We ran hybrid DFT (HSE06) on HfTaN [P3m1] and found that its calculated electronic band gap is 0.00 eV.
We ran r²SCAN0 on tetragonal Cd$_{3}$SnSe$_{4}$ [I$\bar{4}$2m] and found that its calculated electronic band gap is 2.36 eV.
When LiMn2GaO4 [I-42m] is calculated with HISS (remark: not the ground state), the calculated electronic band gap is 2.72 eV.
When cubic HfAuCuIn [F$\bar{4}$3m] (keeping the HfPdCuIn lattice) is calculated with HISS, the calculated electronic band gap is 0.00 eV.
When monoclinic Pb$_{2}$ZnO$_{2}$I$_{2}$ [C2/m] (keeping the Pb$_{2}$CdO$_{2}$I$_{2}$ lattice) is calculated with r²SCAN+rVV10, the calculated electronic band gap is 2.61 eV.
We ran DFT (r2SCAN) on trigonal Hf$_{3}$C$_{2}$O [P$\bar{3}$m1] and found that its calculated electronic band gap is 0.00 eV.
We ran rev-vdW-DF2 on trigonal Mg$_{2}$Al$_{2}$S$_{3}$Te$_{2}$ [P$\bar{3}$m1] and found that its calculated electronic band gap is 2.07 eV.
When tetragonal Nb$_{4}$CN [I$\bar{4}$m2] is calculated with hybrid DFT (HSE06), the calculated electronic band gap is 0.00 eV.
As measured, unstrained NbS2 (2H, P63/mmc) has a band gap of 0 eV (a metal, no gap). When 3R-NbS$_{2}$ [R3m] ((0001)-plane biaxial strain: -0.5%) is calculated with optB88-vdW, the calculated electronic band gap is 0.00 eV.
Measurements on unstrained InN (P63mc) find a band gap of 0.7 eV (approximate). When wurtzite InN [P63mc] (-4.5% biaxial strain in the (10-10) plane, other dimensions held) is calculated with mBJ, the calculated electronic band gap is 1.05 eV.
Experiment gives unstrained PdCoO2 (delafossite, R-3m) a band gap of 0 eV (metallic, no gap). We ran hybrid DFT (HSE06) on delafossite PdCoO$_{2}$ [R$\bar{3}$m] ((0001)-plane biaxial strain: +1.2%) and found that its calculated electronic band gap is 0.00 eV.
We ran hybrid DFT (HSE06) on orthorhombic Cs$_{3}$TaS$_{2}$Se$_{2}$ [Fmm2] and found that its calculated electronic band gap is 3.41 eV.
When tetragonal TiSiO$_{4}$ [I$\bar{4}$] is calculated with hybrid DFT (HSE06), the calculated electronic band gap is 5.94 eV.
We ran DFT (r2SCAN) on tetragonal InGa$_{4}$P$_{2}$Sb$_{3}$ [I$\bar{4}$m2] (keeping the InGa$_{4}$P$_{2}$As$_{3}$ lattice) (remark: doubtful: a control may not isolate what it is meant to, or may not be quite as described) and found that its calculated electronic band gap is 0.53 eV.
Measurements on unstrained BP (adamantine, F-43m) find a band gap of 2.0 eV (300 K). We ran hybrid DFT (HSE06) on wurtzite BP [P6$_{3}$mc] (+1.5% biaxial (10$\bar{1}$0) strain at constant perpendicular cell length) and found that its calculated electronic band gap is 1.84 eV.
We ran EV93 on trigonal MgP$_{2}$O$_{6}$ [P$\bar{3}$1m] (keeping the MgAs$_{2}$O$_{6}$ lattice) and found that its calculated electronic band gap is 4.11 eV.
We ran hybrid DFT (HSE06) on trigonal ordered Cd$_{0.75}$Hg$_{0.25}$Se [P3m1] and found that its calculated electronic band gap is 0.95 eV.
We ran r²SCANh on CuInAl4O8 [F-43m] and found that its calculated electronic band gap is 1.24 eV.
We ran hybrid DFT (HSE06) on orthorhombic NbV$_{4}$Ge [Cmmm] and found that its calculated electronic band gap is 0.00 eV.
When tetragonal ZnInSn [P4/nmm] is calculated with hybrid DFT (HSE06) (remark: doubtful: it relaxed to a cell whose proportions differ from the given one's by over 8%), the calculated electronic band gap is 0.00 eV.
When tetragonal ordered Mg$_{0.2}$Cd$_{0.8}$Te [I$\bar{4}$m2] ((001)-plane biaxial strain: -3%) is calculated with hybrid DFT (HSE06), the calculated electronic band gap is 1.78 eV.
We ran hybrid DFT (HSE06) on tetragonal Cu$_{4}$Co$_{4}$Pt$_{2}$MnNi [I4/mmm] and found that its calculated electronic band gap is 0.00 eV.
When monoclinic K$_{3}$RbGe$_{2}$As$_{4}$ [Cm] is calculated with DD-r²SCANH, the calculated electronic band gap is 1.99 eV.
When thortveitite-type Sc$_{2}$Ge$_{2}$O$_{7}$ [C2/m] ((100)-plane biaxial strain: -1.5%) is calculated with DD-RSH-CAM, the calculated electronic band gap is 8.12 eV.
When tetragonal MgZn$_{2}$WN$_{4}$ [I$\bar{4}$2m] is calculated with GW (G0W0@r²SCAN), the calculated electronic band gap is 3.65 eV.
When NaGaO2 [I-42d] is calculated with DD-r²SCANH, the calculated electronic band gap is 6.18 eV.
When tetragonal LiYSe$_{2}$ [I4$_{1}$/amd] is calculated with hybrid DFT (HSE06), the calculated electronic band gap is 2.43 eV.
Experimentally, BaO (Fm-3m) has a band gap of 4.0 eV (rocksalt). When rock salt BaO [Fm$\bar{3}$m] is calculated with DD-r²SCANH, the calculated electronic band gap is 4.17 eV.
In the lab, unstrained BeSe (F-43m) shows a band gap of 4.0 eV. We ran MGGAC on zinc blende BeSe (+1% biaxial (001) strain at constant perpendicular cell length) and found that its calculated electronic band gap is 3.70 eV.
When tetragonal LuCoIrGe₂ [I-4m2] (+1.5% isotropic strain within the (001) plane) is calculated with WC, the calculated electronic band gap is 0.00 eV.
We ran DSH on hexagonal SrPdO$_{3}$ [P6$_{3}$mc] and found that its calculated electronic band gap is 4.75 eV.
We ran HISS+SOC on Sn2Si3Ge5 [R3m] and found that its calculated electronic band gap is 0.40 eV.